First-principles data

Q: What does DFT-LDA give for Y2Mo4O15 in P21/c?
A: The lattice constant a is 6.619 Å, the lattice constant b is 9.523 Å, the lattice constant c is 10.425 Å and the cell angle β is 105.72 degrees.
In the lab, it shows a = 6.811, b = 9.583, c = 10.512 Å (monoclinic, single crystal, 293 K, single-crystal X-ray diffraction, on the paper's own axes).

Q: What does BLYP give for L12 CoPt<sub>3</sub>?
A: The lattice constant a is 3.963 Å.
In the lab, CoPt3 (Pm-3m) shows a = 3.831 Å (ordered Cu3Au type).

Q: What does vdW-DF-cx give for osmium sesquisilicide (Os<sub>2</sub>Si<sub>3</sub>) in Pbcn?
A: The volume is 14.0 Å³ per atom.
Experimentally, it has a volume of 13.74 Å³/atom (diffraction).

Q: What does DFT (r2SCAN) give for MgNi3C in Pm-3m?
A: The spin moment of Ni is 0.15 μB.

Q: What does revPBE+D3 give for zirconium silicon sulfide (ZrSiS) in P4/nmm (remark: the same as without the splitting, since it is a metal in revPBE+D3)?
A: The highest phonon at Γ with LO-TO splitting is 384 cm⁻¹.

Q: What does MS2 give for zirconium trisulfide (ZrS<sub>3</sub>) in P2<sub>1</sub>/m (remark: without LO-TO splitting)?
A: The highest zone-center phonon is 525 cm⁻¹.
In experiments on it, the highest zone-centre phonon is 530 cm⁻¹ (298 K, Ag mode, Raman).

Task: estimate the B3LYP result for NbAu<sub>2</sub> in P6/mmm.
Answer: formation energy -0.11 eV per atom

Task: estimate the r2SCAN+rVV10, harmonic result for titanium trisulfide (TiS<sub>3</sub>) in P2<sub>1</sub>/m.
Answer: highest phonon at Γ with LO-TO splitting 569 cm⁻¹

Task: estimate the revPBE+D3 result for B19 TiPd in Pmma.
Answer: volume 14.7 Å³ per atom
Experimentally, TiPd (Pm-3m) has a volume of 16.08 Å³/atom (diffraction).

Task: estimate the r2SCAN+D3 result for MgNb2O6 in Pbcn.
Answer: static dielectric constant 21.2
Measurements on it find a static permittivity of 21.4 (ceramic, at microwave frequencies).

Q: What does rVV10 give for CaIrO3 in Cmcm?
A: The lattice constant a is 3.220 Å, the lattice constant b is 9.884 Å and the lattice constant c is 7.370 Å.
As measured, it has a = 3.146, b = 9.864, c = 7.299 Å (powder X-ray diffraction, on the paper's own axes).

Task: estimate the vdW-DF2 result for α-germanium selenide in Pnma.
Answer: volume 29.0 Å³ per atom
Experimentally, it has a volume of 22.91 Å³/atom (diffraction).

Task: estimate the PBE+U result for spinel cadmium chromium selenide.
Answer: magnetic moment 0.86 μB per atom
In the lab, it shows a saturation moment per atom of 0.86 μB (spinel, 4.2 K).

Q: What does optB88-vdW give for lead fluoride (PbF<sub>2</sub>) in Fm-3m?
A: The isotropic shear modulus is 22.5 GPa, the isotropic Young's modulus is 61.1 GPa, the isotropic Poisson's ratio is 0.360, the elastic constant C11 is 107 GPa, the elastic constant C12 is 55.7 GPa and the elastic constant C13 is 55.7 GPa.
In the lab, it shows a shear modulus of 22.43 GPa (fluorite, 298 K, Hill average of single-crystal elastic constants, resonance), a Young's modulus of 60.6 GPa (β), a Poisson's ratio of 0.334 (fluorite, single crystal, 298 K, Hill average of single-crystal constants, resonance), a C11 of 88.8 GPa (fluorite, single crystal) and a C12 of 47.2 GPa (fluorite, single crystal).

Task: estimate the DFT (r2SCAN) result for ilmenite sodium bismuthate.
Answer: lattice constant a 5.587 Å and lattice constant c 15.856 Å
In experiments on it, a = 5.56, c = 16.02 Å (diffraction).

Q: What does G0W0 and the Wannier-Mott model, for the lowest exciton, which may be dark or indirect give for B1 yttrium nitride (r2SCAN-optimized structure) (remark: estimated for the indirect exciton, with the direct one at 1.55 eV, and with the binding by the Wannier–Mott model)?
A: The calculated optical gap is 1.10 eV.
Measurements on it find a band gap of 1.5 eV.

Q: What does DFT (PBEsol) give for rock-salt NaBr in Fm-3m?
A: The highest phonon at Γ with LO-TO splitting is 203 cm⁻¹ and the LO phonon at Γ is 203 cm⁻¹.
When NaBr (Fm-3m) is measured, the zone-centre LO phonon is 209 cm⁻¹ (infrared reflectivity oscillator fit).

Q: What does B3LYP give for red lead (Pb<sub>3</sub>O<sub>4</sub>) in P4<sub>2</sub>/mbc?
A: The formation energy is -1.09 eV per atom.
Experimentally, it has a formation enthalpy of -718.4 kJ/mol, or -1.064 eV/atom (298.15 K).

Task: estimate the r2SCANh result for PdPb<sub>2</sub> in I4/mcm.
Answer: lattice constant a 6.849 Å and lattice constant c 5.989 Å
When PdPb2 (I4/mcm) is measured, a = 6.835, c = 5.821 Å (Fe2B type).

Q: What does G₀W₀@HSE06 give for Ba2B6O9(OH)4 in P21 (on the r2SCAN structure)?
A: The calculated least direct gap is 9.12 eV.

Task: estimate the DFT (PBE) result for KGaSnSe4 in I222.
Answer: volume 33.9 Å³ per atom

Task: estimate the DFT-LDA result for Be<sub>3</sub>Al<sub>2</sub>Si<sub>6</sub>O<sub>18</sub> beryl.
Answer: static dielectric constant 5.4
Experimentally, it has a static permittivity of 6.75 (beryl).

Task: estimate the SCAN result for iridarsenite (iridium diarsenide) in P2<sub>1</sub>/c.
Answer: formation energy -0.60 eV per atom

Task: estimate the DFT (PBE) result for rutile TiO2 in P42/mnm (remark: of the electrons alone, at long wavelengths).
Answer: refractive index 2.80 and birefringence 0.278
Experiment gives it a refractive index of 2.7 (rutile, pigment) and a size of the birefringence of 0.287 (rutile, visible).

Task: estimate the DFT (PBE) result for cubanite (CuFe<sub>2</sub>S<sub>3</sub>) (remark: in its own antiferromagnetic order).
Answer: magnetic moment 0.00 μB per atom

Q: What does r2SCAN+D3 give for CaZn<sub>2</sub>P<sub>2</sub> in P-3m1?
A: The volume is 18.6 Å³ per atom.
In experiments on CaZn2P2 (P-3m1), the volume is 19.31 Å³/atom (diffraction).

Q: What does r2SCAN+D4 give for niobium tin carbide MAX phase in P6<sub>3</sub>/mmc?
A: The lattice constant a is 3.256 Å and the lattice constant c is 13.762 Å.
In the lab, it shows a = 3.247, c = 13.771 Å (293 K, powder X-ray diffraction).

Q: What does revPBE give for rock-salt calcium telluride?
A: The formation energy is -1.64 eV per atom.
In the lab, CaTe (Fm-3m) shows a formation enthalpy of -63 kcal/mol.

Q: What does vdW-DF-cx give for PtTe in R-3m?
A: The lattice constant a is 3.973 Å and the lattice constant c is 19.905 Å.
Measurements on PtTe (R-3m) find a = 3.958, c = 19.819 Å (295 K, powder X-ray diffraction).

Q: What does r2SCAN0 give for c-zirconium(IV) nitride in I-43d?
A: The calculated band gap is 2.51 eV.
As measured, it has a band gap of 1.6 eV (cubic Th3P4 type, direct; spectroscopy combined with theory, soft X-ray spectroscopy).

Q: What does r2SCAN0 give for rock-salt SrTe in Fm-3m?
A: The calculated least direct gap is 4.22 eV.
When it is measured, the smallest direct gap is 3.6 eV (optical spectroscopy).

Q: What does DD-RSH-CAM with spin-orbit coupling give for trigonal cesium antimony chloride in P321 (structure relaxed with r2SCAN+rVV10)?
A: The calculated band gap is 3.62 eV.
In the lab, it shows an optical gap of 2.86 eV (single crystal, 295 K, UV-vis absorption edge).